At the BEEF-vdW level, ScAlN₂ (space group R3m) (ε_biax = +3% in the (0001) plane, all other strains zero) (remark: without LO-TO splitting) shows a top zone-centre optical mode of 637 1/cm. At the Stillinger-Weber (force field) level, Cd₄S₂SeTe (space group P3m1) (remark: without LO-TO splitting) shows a top zone-centre optical mode of 361 1/cm. According to r2SCAN, Au2CdHfSe2Te2 (space group Fmm2) (remark: without LO-TO splitting) has a top zone-centre optical mode of 224 1/cm. When Rb2SnCl6 (Fm-3m) is measured, the highest zone-centre phonon is 318 cm⁻¹ (at room temperature, by Raman spectroscopy, on small crystals). At the r2SCAN+D3(BJ) level, vacancy-ordered double perovskite Rb2SnCl6 (space group Fm-3m) (remark: without LO-TO splitting) shows a top zone-centre optical mode of 314 1/cm. According to r2SCAN, In₃GaP₄ (space group Pm) (remark: without LO-TO splitting) has a top zone-centre optical mode of 354 1/cm. According to PBEsol, Ba₄RhAsBrCl (space group P2/m) (under uniaxial strain of -1% in the [010] direction) (remark: without LO-TO splitting) has a top zone-centre optical mode of 155 1/cm. At the PBEsol level, BaIn2TeSe3 (space group C2) (remark: without LO-TO splitting) shows a top zone-centre optical mode of 226 1/cm. At the PBEsol level, Zr₄NiCu (space group Cmmm) (fixed Zr₄PdCu cell) (remark: without LO-TO splitting) shows a top zone-centre optical mode of 205 1/cm. According to HISS, Sc₂AuIn (space group P4/mmm) (at p = 2 GPa) (remark: doubtful; without LO-TO splitting) has a top zone-centre optical mode of 250 1/cm. According to PBEsol, CuGa₂PSe₂ (space group I4̄m2) (remark: without LO-TO splitting) has a top zone-centre optical mode of 353 1/cm. According to PBEsol, ZrMo2O8 (space group C2/c) (+2% uniaxial strain along [100], other dimensions held) (remark: without LO-TO splitting) has a top zone-centre optical mode of 1000 1/cm. At the SOGGA level, Rb₂CdF₂I₂ (space group I4/mmm) (biaxially strained by -1% in the (001) plane) (remark: without LO-TO splitting) shows a top zone-centre optical mode of 239 1/cm. As measured, LaCo2P2 (I4/mmm) has a highest zone-centre phonon of 347.6 cm⁻¹ (single crystal, Raman). According to PBEsol, ThCr2Si2-type LaCo₂P₂ (remark: without LO-TO splitting) has a top zone-centre optical mode of 386 1/cm. At the PET-OMat-S (machine-learned potential) level, MoCrB₂ (space group Amm2) (remark: without LO-TO splitting) shows a top zone-centre optical mode of 751 1/cm. At the PBEsol level, Mg2CdHg4S7 (space group R3m) (remark: without LO-TO splitting) shows a top zone-centre optical mode of 371 1/cm. At the PBEsol level, FrK₃Br₄ (space group Cmmm) (remark: without LO-TO splitting) shows a top zone-centre optical mode of 129 1/cm. At the BEEF-vdW level, Ag₄Zn (space group Immm) (remark: without LO-TO splitting) shows a top zone-centre optical mode of 144 1/cm. At the SevenNet-l3i5 (machine-learned potential) level, NbSi₂C₃ (space group I4̄m2) (remark: without LO-TO splitting) shows a top zone-centre optical mode of 750 1/cm. According to HSE06, SrPtAgGe₂ (space group I4̄m2) (remark: without LO-TO splitting) has a top zone-centre optical mode of 208 1/cm. According to PBEsol, Hf₂Ge₂SeS (space group P4mm) (remark: without LO-TO splitting) has a top zone-centre optical mode of 262 1/cm. According to PET-MAD-S 1.6 (machine-learned potential), ZrSn₂O₆ (space group P3̄1m) (remark: without LO-TO splitting) has a top zone-centre optical mode of 721 1/cm. At the PET-OMat-S (machine-learned potential) level, SrV₂O₆ (space group C2/m) (remark: without LO-TO splitting) shows a top zone-centre optical mode of 958 1/cm. According to PBEsol, SrHSCl (space group P63mc) (remark: without LO-TO splitting) has a top zone-centre optical mode of 2633 1/cm. According to PET-OMat-S (machine-learned potential), Pt2NiRu5 (space group I4/mmm) (on the lattice of Co2NiRu5) (remark: without LO-TO splitting) has a top zone-centre optical mode of 267 1/cm. At the PBEsol level, tetragonal copper nitroprusside (FeCuC₅N₆O) (biaxially strained by +2.4% in the (001) plane) (remark: without LO-TO splitting) shows a top zone-centre optical mode of 2199 1/cm. According to PBEsol, SnSi₃ (space group R3m) (remark: without LO-TO splitting) has a top zone-centre optical mode of 464 1/cm. At the rVV10 level, 3R-NbSe2 (space group R3m) (-1.5% uniaxial strain along [11-20]) (remark: without LO-TO splitting) shows a top zone-centre optical mode of 268 1/cm. At the PBEsol level, NbVCN (space group P6̄m2) (remark: without LO-TO splitting) shows a top zone-centre optical mode of 653 1/cm. According to r2SCAN, LiZnPO₄ (space group I4̄) (under uniaxial strain of +0.5% in the [100] direction) (remark: without LO-TO splitting) has a top zone-centre optical mode of 1026 1/cm. According to PET-OMat-S (machine-learned potential), ZrSi₂CGe₂ (space group Imm2) (biaxially strained by +3% in the (100) plane) (remark: without LO-TO splitting) has a top zone-centre optical mode of 739 1/cm. According to PBEsol, Hf₂Ta₃WC₆ (space group P3̄m1) (remark: without LO-TO splitting) has a top zone-centre optical mode of 699 1/cm. At the PBEsol level, Nb₂Ti₂GeSi (space group P4mm) (remark: without LO-TO splitting) shows a top zone-centre optical mode of 403 1/cm.